Calculated properties

[PET-MAD-S 1.6 (machine-learned potential)] VHf3C4 (space group Pm-3m, No. 221): V/N = 12 Å³ per atom
[PBEsol] CaBaSbBr (space group R-3m, No. 166): V/N = 37 Å³ per atom
[PBEsol] scheelite VScO4, +0.75% biaxial strain in the (001) plane: V/N = 10 Å³ per atom [lab value: unstrained VScO4 (I41/amd): volume = 11.72 Å³/atom (diffraction)]
[PBEsol] Ag4HF3 (space group Pm-3m): V/N = 14 Å³ per atom
[PBEsol] AgNa4I5 (space group Immm, No. 71): V/N = 31 Å³ per atom
[vdW-DF2] VNO2F6 (space group Cmmm, No. 65), at 2 GPa: V/N = 11 Å³ per atom
[r²SCAN+D3(BJ)] SnTi2ZrS8 (space group P2/m, No. 10), -0.75% biaxial strain in the (001) plane: V/N = 21 Å³ per atom
[SevenNet-l3i5 (machine-learned potential)] Cu3Pt2 (space group R-3m, No. 166), -1.2% biaxial strain in the (0001) plane: V/N = 13 Å³ per atom
[r2SCAN] NiSi (space group P63/mmc): V/N = 15 Å³ per atom [lab value: NiSi (Pnma): volume = 12.10 Å³/atom (diffraction)]
[Stillinger-Weber (force field)] HgCd3Te4 (space group P3m1, No. 156): V/N = 34 Å³ per atom
[r2SCAN] Mg2Zn4S2TeSe3 (space group C2): V/N = 24 Å³ per atom
[PBEsol] RhLiRbCsBr6 (space group P3m1, No. 156), +1.5% biaxial strain in the (11-20) plane: V/N = 31 Å³ per atom
[r²SCAN+SOC] V2NbC2 (space group R-3m, No. 166): V/N = 11 Å³ per atom
[PBEsol] Au (space group Fm-3m), +1.5% uniaxial strain along [111]: V/N = 17 Å³ per atom [lab value: unstrained Au (Fm-3m): volume = 16.88 Å³/atom (293 K, diffraction)]
[PET-OMAD-S (machine-learned potential)] InAgTeSe (space group P1, No. 1): V/N = 24 Å³ per atom
[PET-OMAD-S (machine-learned potential)] SiGe (space group P3m1, No. 156): V/N = 21 Å³ per atom
[PBEsol] HfSe (space group P-6m2, No. 187): V/N = 19 Å³ per atom
[SG4] GaInZn2 (space group P4/mmm, No. 123): V/N = 18 Å³ per atom
[PBEsol] Sn2Ir2Cd (space group P-3m1, No. 164): V/N = 19 Å³ per atom
[PBEsol] Ir2Ti6TaHf3 (space group R3m, No. 160): V/N = 17 Å³ per atom
[PBEsol] Nb2O5 (space group Pmmn): V/N = 14 Å³ per atom [lab value: Nb2O5 (C2/c): volume = 11.91 Å³/atom (diffraction)]
[r2SCAN] ZnPb2SnSeTe3 (space group Pm, No. 6): V/N = 32 Å³ per atom
[TM] CuAlS2 (space group P-4m2): V/N = 18 Å³ per atom [lab value: CuAlS2 (I-42d): volume = 18.57 Å³/atom (diffraction)]
[PBEsol] Ga2Ti6O (space group P-3m1, No. 164): V/N = 14 Å³ per atom
[r2SCAN] Al4GaInP2As4 (space group Cm, No. 8), +3% biaxial strain in the (100) plane: V/N = 24 Å³ per atom
[N12] CdAgSeF (space group P4/nmm, No. 129): V/N = 17 Å³ per atom
[r²SCAN+rVV10] Mn2SrBa2O8 (space group R-3m, No. 166): V/N = 15 Å³ per atom
[r2SCAN] half-Heusler BiIrHf (space group F-43m, No. 216): V/N = 22 Å³ per atom
[HSEsol] PbCoRuO6 (space group P312, No. 149), at 4 GPa: V/N = 10 Å³ per atom
[rMS-RPBEl] TiZrCSe (space group R3m, No. 160): V/N = 15 Å³ per atom
[PBEsol] antifluorite Li2Te (space group Fm-3m): V/N = 22 Å³ per atom [lab value: volume = 22.93 Å³/atom (diffraction)]
[r2SCAN] Al3InAs4 (space group Pmm2, No. 25): V/N = 24 Å³ per atom